Calculated properties

Task: estimate the HSE06 result for CdTe (P42/mnm).
Answer: calculated smallest direct gap 1.630 eV
In experiments on CdTe (F-43m), the band gap is 1.56 eV (0 K).

Task: estimate the HSE06 result for Ta4InC2P (P-6m2).
Answer: calculated band gap 0.00 eV

Task: estimate the PBEsol+DMFT result for Pt8Co2ZnHg (I4/mmm).
Answer: largest lasting moment of a d shell in the paramagnet 1.684 μB, largest instantaneous moment of a d shell 1.973 μB and mass enhancement of the quasiparticles 3.073

Task: estimate the PBEsol result for VTa2W3 (P4/mmm).
Answer: calculated band gap 0.00 eV

Q: What does HSE06 give for LuGe2TaO8 (I-4)?
A: The calculated band gap is 5.11 eV.

Task: estimate the r2SCAN+rVV10 result for Zr2Ta3Al (Cmmm).
Answer: volume 19.0 Å³/atom

Q: What does revTPSS give for MgSiO3 (R3c, rhombohedral)?
A: The volume is 8.5 Å³/atom.
Measurements on MgSiO3 (Pbca) find a volume of 10.42 Å³/atom (diffraction).

Q: What does PBEsol give for AlKS2 (C2, monoclinic)?
A: The mean electronic relative permittivity is 3.181 and the long-wavelength refractive index (mean over directions) is 1.784.

Task: estimate the r2SCAN result for NbLiS3 (R3c, rhombohedral) (remark: without LO-TO splitting).
Answer: top optical phonon 453 cm-1

Task: estimate the r2SCAN result for In2MgSe4 (I-42m, tetragonal) (remark: without LO-TO splitting).
Answer: top optical phonon 282 cm-1

Q: What does PET-OMAD-S (machine-learned potential) give for Na2CsI3 (P-3m1, trigonal) (remark: without LO-TO splitting)?
A: The top optical phonon is 151 cm-1.

Q: What does r2SCAN give for Al3In3NP5 (P3m1, trigonal) (external pressure of 4.5 GPa)?
A: The calculated band gap is 0.00 eV.

Task: estimate the PBEsol result for PtRh2Ti3 (P4/mmm, tetragonal).
Answer: elastic constant C33 299.5 GPa, elastic constant C44 67.66 GPa, Drude plasma energy (mean over directions) 5.023 eV, Drude plasma energy (in the basal plane) 4.877 eV, Drude plasma energy (along c) 5.304 eV and resistivity times mean free path, ρλ (mean over directions) 7.280 10⁻¹⁶ Ω m²

Q: What does LDA+U give for Cd2Ba3Sb4 (C2/m, monoclinic)?
A: The calculated band gap is 0.00 eV.

Q: What does PET-OMat-S (machine-learned potential) give for Ca5SrTe6 (C2/m, monoclinic)?
A: The volume is 33.6 Å³/atom.

Task: estimate the r2SCAN-L result for AlZn3 (R-3m) (-1.5% biaxial strain in the (0001) plane).
Answer: density of states within about 0.2 eV of the Fermi level 0.301 states/eV per atom

Task: estimate the vdW-DF3-opt1 result for SiGe (Iba2, orthorhombic) (remark: doubtful: it includes the strain energy of another functional's geometry).
Answer: energy of mixing from Si and Ge in the Ia-3 structure 14.51 meV/atom

Q: What does GW (G0W0@r2SCAN) give for GaAl3In2As4P2 (Cm, monoclinic) (external pressure of 4 GPa)?
A: The calculated band gap is 1.41 eV.

Task: estimate the BLYP+U result for Be3PbS3Se (P3m1) (remark: doubtful: the gap is so narrow that the bands may be inverted).
Answer: hole mass (harmonic mean over directions) 0.569 m_e

Task: estimate the r2SCAN+D3(BJ) result for Cd6TeS5 (Cm, monoclinic).
Answer: density 5.077 g/cm³, mean distance to the nearest neighbour 2.534 Å, lattice constant a 7.524 Å, lattice constant b 13.01 Å, lattice constant c 6.909 Å and β of the conventional cell 111.5 °

Task: estimate the LDA result for Ge3Sb2S6 (R3m).
Answer: volume 20.3 Å³/atom

Q: What does PET-OMat-S (machine-learned potential) give for PbSrNa2Br6 (R3, rhombohedral)?
A: The elastic constant C44 is 8.24 GPa, the Poisson's ratio (Hill average) is 0.327, the longitudinal speed of sound in a polycrystal is 2.628 km/s, the transverse speed of sound in a polycrystal is 1.333 km/s and the elastic Debye temperature is 136.1 K.

Q: What does r2SCAN give for β-WP2 (+2% biaxial strain parallel to (100))?
A: The lattice constant a is 3.145 Å, the lattice constant b is 11.40 Å, the lattice constant c is 5.090 Å, the density is 8.947 g/cm³, the mean distance to the nearest neighbour is 2.291 Å and the shortest distance from P to its first shell of neighbours is 2.187 Å.
Experimentally, WP2 (Cmc21) has a = 3.165, b = 11.16, c = 4.973 Å (diffraction, on the paper's own axes). Experimentally, unstrained WP2 (MoP2 type, Cmc21) has a density of 9.17 g/cm³.

Q: What does PET-OMAD-S (machine-learned potential) give for CuAgCd (I4mm, tetragonal) (remark: doubtful: it relaxed to a cell whose proportions differ from the given one's by over 8%)?
A: The bulk modulus is 104 GPa.